First-principles data

Crystal, Symmetry, Case, Functional, Remark, Result, lab value
Cd₂GaLiS₄, I-42m, -, DD-r2SCANH with spin-orbit coupling, -, computed band gap 3.74 eV, -
(0001) MgNi₄O₈ surface, R-3m, -, "band alignment (HSE06, as a correction to r2SCAN+U)", -, HSE06 conduction band offset relative to GaAs 0.57 eV; HSE06 VBO for holes coming from GaAs 0.01 eV; HSE06 limiting barrier height from GaAs at the most stable surface 0.01 eV, -
LiCaSb, Pnma, -, r2SCAN+rVV10, -, calculated density 3.85 g/cc; decomposition energy ΔEd (compound minus competing phases) -89 meV per atom; E_coh 3.32 eV/atom, -
KSb₂Se₄, P-1, -, HSE, -, computed lowest direct bandgap 1.99 eV, -
pyrochlore scandium pyrosilicate, -, vanadium-for-silicon substitution, "the study of a defect (r2SCAN, against HSE06's band edges)", -, "defect formation energy for a midgap Fermi level, minimized over the allowed atomic chemical potentials 0.65 eV", -
Ca3UO6, R-3, (01-12) surface, r²SCAN, -, E_surf 1.02 J/m², -
ordered Mg₀.₇₅Zn₀.₂₅S, P-43m, point defect Vac_S, "r2SCAN, against HSE06's band edges", -, donor ionisation energy (EC − ED) 1.91 eV; acceptor transition level relative to the valence band maximum 3.92 eV; depth of the deepest CTL from the closest band edge 1.91 eV, -
FeSi₂Y, Cmcm, -, r²SCAN, -, computed band gap 0.00 eV, -
ZnBeO2, I-42d, -, r²SCAN, -, magnetization M 0.00 μB per atom, -
(10-10) Cl₇SeV₃ surface, P6₃mc, -, r²SCAN, -, E_surf 0.37 J/m², -
TmFe3Si2, P6/mmm, (21-30) surface, r²SCAN, -, work function 3.70 eV, -
Hf3PdC, Cmcm, -, r²SCAN, -, shear modulus μ 80 GPa; Young's modulus of elasticity 207 GPa, -
InTe₃, Im-3, -, r²SCAN, -, formation energy per atom -0.04 eV/atom, -
CuNb₅₃, Pm-3m, no spin, r²SCAN, -, calculated density 8.56 g/cc; E_coh 6.38 eV/atom; D(EF) 1.351 per eV per atom, -
La2Co2Ge2C, C2/m, -, r²SCAN, -, max. atomic moment 0.80 μ_B; net magnetization 0.00 T; abs(P(EF)) 0.00 %; magnetic energy difference ΔE = E_other − EFM (lowest-energy other order) -29 meV per magnetic atom, -
Ba7Ca2Mn3Nb2O20, R-3m, -, r2SCAN+U, -, shear modulus μ 44 GPa; Young's modulus of elasticity 114 GPa, -
AsCu₃S₄, Pmn2₁, -, HSE, -, computed lowest direct bandgap 0.97 eV; computed energy gap including spin-orbit interaction 0.97 eV, "smallest direct gap 1.44 eV (optical and photocurrent spectra), band gap 1.24 eV"
AgTa₂Te₄, Pm, -, HSE, -, atomic volume 26.0 Å³/atom, -
(111) BiNO₅Sr surface, Cm, -, r²SCAN, -, E_surf 0.51 J/m², -
LaSiBr, P-3m1, -, r2SCAN+D4, -, shear modulus μ 12 GPa; Young's modulus of elasticity 33 GPa, -
HfSnO4, Cmmm, (100) surface, r²SCAN, with the H2O split, "E_ads (H₂O, metal/metalloid ion site) -1.80 eV; adsorption energy difference (H₂O minus NH₃) at a metal or metalloid cation site -0.14 eV", -
(001) Ni₂YZr surface, P2₁/m, no spin, r²SCAN, -, E_surf 1.37 J/m², -
lithium zinc thiophosphate, I-4, -, HSE, -, computed band gap 3.77 eV, optical gap 3.38 eV (at an unstated temperature)
Co₄Fe₃Ge, P4/nmm, -, r²SCAN, -, magnetization M 1.96 μB per atom, -
In₃Rh₂Ti₃, P-62m, -, r²SCAN, -, calculated density 8.18 g/cc; decomposition energy ΔEd (compound minus competing phases) -5 meV per atom; E_coh 4.56 eV/atom; D(EF) 0.41 per eV per atom, -
Ti2Sn3O10, Cmm2, V on Ti's site, "the study of a defect (r2SCAN, against HSE06's band edges)", -, "defect formation energy for a midgap Fermi level, minimized over the allowed atomic chemical potentials -0.01 eV", -
Ga4AlSb5, R3m, -, HSE, -, computed lowest direct bandgap 0.97 eV, "Al0.2Ga0.8Sb (alloy, F-43m): band gap 0.94 eV (300 K, cast ingot, p-type 8.6e17 to 2.8e18 cm-3, optical)"
Ta3WC2, P-3m1, -, r²SCAN, -, shear modulus μ 156 GPa; Young's modulus of elasticity 395 GPa, -
Ir₃Y₅, P4/ncc, neutral point defect Vac_Ir, r²SCAN, -, ΔM_tot per vacancy 0.00 μ_B, -
O₁₀Sn₂Ti₃, Cmm2, point defect Te_Sn, the study of a defect in HSE06 (with r2SCAN's lattice and size correction), -, HSE06 donor ionization energy 0.93 eV; deepest defect level from the nearest band edge (HSE06) 0.93 eV, -
MgZn3Se4, I-42m, Ag on Mg's site, "r2SCAN, against HSE06's band edges", -, acceptor transition level relative to the valence band maximum 0.86 eV; depth of the deepest CTL from the closest band edge 0.86 eV, -
N₅Zr₆, C2/m, dilute Cu impurity, r²SCAN, -, ΔH_sol(Cu) 1.67 eV; enthalpy of solution of Cu at saturation 2.08 eV; ΔV per Cu atom 11.5 Å^3; heat of solution at saturation minus that from the element 0.41 eV, -